Simulation summary

compound; space group; experimental value; functional; remark; result
F₆MnPd₂; R3; -; DFT-HSE06; -; "site magnetic moment (max.) 4.24 μ_B; J_s 0.43 T; FM stabilisation energy against the most favourable competing order 12 meV per magnetic atom"
Mn4O7; P-1; -; r2SCAN+U; -; "site magnetic moment (max.) 3.27 μ_B; J_s 1.48 T; FM stabilisation energy against the most favourable competing order 11.7 meV per magnetic atom"
CeNiSi; I4₁md; -; DFT-r2SCAN; -; "site magnetic moment (max.) 0.53 μ_B; J_s 0.12 T; absolute value of the spin polarization at E_F 38 %; FM stabilisation energy against the most favourable competing order 6 meV per magnetic atom"
BaTcTeO6; P2/c; -; DFT-r2SCAN; -; "site magnetic moment (max.) 1.54 μ_B; J_s 0.00 T; FM stabilisation energy against the most favourable competing order -72 meV per magnetic atom"
CsFeO2; Pna21; CsFeO2 (Pbca): ordered moment 3.9 μB (for Fe, neutron powder diffraction); r2SCAN+U+rVV10; -; "site magnetic moment (max.) 3.65 μ_B; J_s 0.00 T; FM stabilisation energy against the most favourable competing order -356 meV per magnetic atom"
Br₂Eu₂P; P3̄m1; -; DFT-r2SCAN; the magnetic order is undecided; "site magnetic moment (max.) 6.57 μ_B; J_s 0.96 T; absolute value of the spin polarization at E_F 100 %; FM stabilisation energy against the most favourable competing order 0.0 meV per magnetic atom"
CrMgP; Pnma; -; DFT-r2SCAN; -; "site magnetic moment (max.) 3.10 μ_B; J_s 0.00 T; FM stabilisation energy against the most favourable competing order -397 meV per magnetic atom"
AlFeTi₂; P4/mmm; -; DFT-PBE; -; "site magnetic moment (max.) 1.22 μ_B; J_s 0.00 T; absolute value of the spin polarization at E_F 0.0 %; FM stabilisation energy against the most favourable competing order -1 meV per magnetic atom"
Sr2MnMoO6; R-3; Sr2MnMoO6 (P21/c): ordered moment 4.17 μB (for Mn, 1.8 K, neutron powder diffraction); DFT-r2SCAN; -; "site magnetic moment (max.) 4.01 μ_B; J_s 0.00 T; FM stabilisation energy against the most favourable competing order -38 meV per magnetic atom"
CrN₄NbSc₂; P6₃/mmc; -; DFT-r2SCAN; -; "site magnetic moment (max.) 2.35 μ_B; J_s 0.00 T; absolute value of the spin polarization at E_F 0.0 %; FM stabilisation energy against the most favourable competing order -87 meV per magnetic atom"
Li₅Mn₂P₂Sb; I4/mmm; -; r2SCAN+rVV10; -; "site magnetic moment (max.) 3.89 μ_B; J_s 0.00 T; absolute value of the spin polarization at E_F 0.0 %; FM stabilisation energy against the most favourable competing order -464 meV per magnetic atom"
Br₅Ce₂I₂La; I4/mmm; -; DFT-HSE06; -; "site magnetic moment (max.) 1.24 μ_B; J_s 0.11 T"
F₄KMo; Cmcm; -; r2SCAN+U; -; "site magnetic moment (max.) 1.70 μ_B; J_s 0.00 T; FM stabilisation energy against the most favourable competing order -30 meV per magnetic atom"
CaEu₂Te₃; P6₃22; -; DFT-r2SCAN; the magnetic order is undecided; "site magnetic moment (max.) 6.93 μ_B; J_s 0.77 T; absolute value of the spin polarization at E_F 100 %; FM stabilisation energy against the most favourable competing order 4 meV per magnetic atom"
GdN₂Ti; R3̄m; -; DFT-r2SCAN; -; "site magnetic moment (max.) 6.88 μ_B; J_s 1.68 T; absolute value of the spin polarization at E_F 14 %; FM stabilisation energy against the most favourable competing order 2 meV per magnetic atom"
Mn3Ti3O8; P43212; -; r2SCAN+U; the magnetic order is undecided; "site magnetic moment (max.) 4.21 μ_B; J_s 0.22 T; FM stabilisation energy against the most favourable competing order -34 meV per magnetic atom"
Fe₄HP₂Zr; P4̄n2; -; DFT-r2SCAN; -; "site magnetic moment (max.) 1.99 μ_B; J_s 1.10 T; absolute value of the spin polarization at E_F 28 %; FM stabilisation energy against the most favourable competing order 23.4 meV per magnetic atom"
Br₆FeIr; P3̄1c; -; r2SCAN+U+rVV10; -; "site magnetic moment (max.) 3.98 μ_B; J_s 0.00 T; FM stabilisation energy against the most favourable competing order -9 meV per magnetic atom"
AgMoF8; P42/m; -; r2SCAN+U; -; "site magnetic moment (max.) 0.56 μ_B; J_s 0.00 T; FM stabilisation energy against the most favourable competing order -1 meV per magnetic atom"
CrCsF₃; P3₁21; -; r2SCAN+rVV10; -; "site magnetic moment (max.) 3.07 μ_B; J_s 0.58 T; FM stabilisation energy against the most favourable competing order 21 meV per magnetic atom"
STeV; C2/m; -; DFT-r2SCAN; the magnetic order is undecided; "site magnetic moment (max.) 1.37 μ_B; J_s 0.23 T; absolute value of the spin polarization at E_F 70 %; FM stabilisation energy against the most favourable competing order 1 meV per magnetic atom"
MnFeIr; I4mm; -; DFT-r2SCAN; -; "site magnetic moment (max.) 3.66 μ_B; J_s 0.00 T; absolute value of the spin polarization at E_F 0.0 %; FM stabilisation energy against the most favourable competing order -39 meV per magnetic atom"
La3MnI3; P21/m; -; DFT-PBE; -; "site magnetic moment (max.) 2.85 μ_B; J_s 0.09 T; absolute value of the spin polarization at E_F 12 %; FM stabilisation energy against the most favourable competing order 5 meV per magnetic atom"
B₂Mn₃Pt; Amm2; -; DFT-r2SCAN; -; "site magnetic moment (max.) 2.81 μ_B; J_s 0.00 T; absolute value of the spin polarization at E_F 0.0 %; FM stabilisation energy against the most favourable competing order -6 meV per magnetic atom"
La₂MgMnO₆; Fm3̄m; -; r2SCAN+U; -; "site magnetic moment (max.) 2.52 μ_B; J_s 0.00 T; FM stabilisation energy against the most favourable competing order -9 meV per magnetic atom"
Ca₂FeO₆Sb; R3; -; r2SCAN+U; -; "site magnetic moment (max.) 4.01 μ_B; J_s 0.00 T; FM stabilisation energy against the most favourable competing order -27.1 meV per magnetic atom"
CrFeO₆Re; P4̄2₁m; -; r2SCAN+rVV10; -; "site magnetic moment (max.) 3.71 μ_B; J_s 0.00 T; FM stabilisation energy against the most favourable competing order -133 meV per magnetic atom"
MnNbRh₂; Fm3̄m; -; DFT-r2SCAN; -; "site magnetic moment (max.) 4.04 μ_B; J_s 0.99 T; absolute value of the spin polarization at E_F 8 %; FM stabilisation energy against the most favourable competing order 49 meV per magnetic atom"
CrCu₄F₁₅; C2/c; -; r2SCAN+U; -; "site magnetic moment (max.) 2.17 μ_B; J_s 0.00 T"
CaFe₂O₆Pt; C2/c; -; DFT-r2SCAN; -; "site magnetic moment (max.) 3.46 μ_B; J_s 0.00 T; FM stabilisation energy against the most favourable competing order -307 meV per magnetic atom"
Ag₂Ni₅O₁₂; P1̄; -; DFT-r2SCAN; -; "site magnetic moment (max.) 0.27 μ_B; J_s 0.11 T; absolute value of the spin polarization at E_F 96 %; FM stabilisation energy against the most favourable competing order 15 meV per magnetic atom"
CoGeMn; P4/nmm; "CoGeMn (TiNiSi type, Pnma): saturation moment per atom 1.38 μB; CoGeMn (hexagonal Ni2In-type, P63/mmc): ordered moment 2.4 μB (for Mn, NMR)"; DFT-r2SCAN; -; "site magnetic moment (max.) 3.77 μ_B; J_s 0.00 T; absolute value of the spin polarization at E_F 0.0 %; FM stabilisation energy against the most favourable competing order -45 meV per magnetic atom"